hexagonal CdTe by PET-OMat-S (machine-learned potential) => atomic volume 36.4 Å3/atom [expt.: CdTe (F-43m): volume = 34.01 Å³/atom (diffraction)]
corundum-type Ti2O3 (0001) surface (space group R-3c, rhombohedral), 9.3 Å thick film by LDA (remark: doubtful: it includes the strain energy of another functional's geometry) => surface energy per unit area 2.07 J m⁻²
zincblende GaAs (110) surface (space group F-43m, cubic), 16.0 Å thick film by PBE+D3(BJ) => EA 4.01 eV [expt.: electron affinity = 4.07 eV (single crystal, (110) face, photoelectric threshold minus gap)]
Li4RhH4 (space group I4/m), neutral Li interstitial, 36-atom cell, from the pure elements by PET-OMat-S (machine-learned potential) => defect formation enthalpy ΔHf 1.66 eV
roquesite (InCuS2), (110)-oriented surface, 7.8 Å thick film by PBE => EA 4.17 eV [expt.: InCuS2 (chalcopyrite, I-42d): electron affinity = 4.04 eV]
Hf3ZrO8 (space group Pmm2), neutral O interstitial, 24-atom cell, from the pure elements by LAK (remark: doubtful: it includes the strain energy of another functional's geometry) => defect formation enthalpy ΔHf 2.58 eV
monoclinic TiHfAs2Br2 (space group Pm, monoclinic), two-dimensional crystal, 2-layer by r²SCAN => calculated Eg 0.66 eV
rhombohedral cadmium mercury zinc sulfide (CdHgZn3S5) (space group R3m, rhombohedral), (11-20)-oriented surface, 5.9 Å thick film by PET-OMat-S (machine-learned potential) => surface energy per unit area 0.30 J m⁻²
trigonal strontium aluminum tin hydride (SrAlSnH) (space group P3m1, trigonal) by PBEsol => atomic volume 21.5 Å3/atom
monoclinic Ge2STe (010) surface (space group Cm, monoclinic), 8.1 Å thick film by PBE => EA 4.00 eV
rhombohedral Pb5S3SeTe (space group R3m, rhombohedral) by MACE-MPA-0 (machine-learned potential) (remark: without LO-TO splitting) => maximum zone-center phonon frequency (no LO-TO splitting) 240 cm-1
Au3Cu (space group Pm-3m), (111) surface, 6.9 Å film by PBE => work function φ 5.24 eV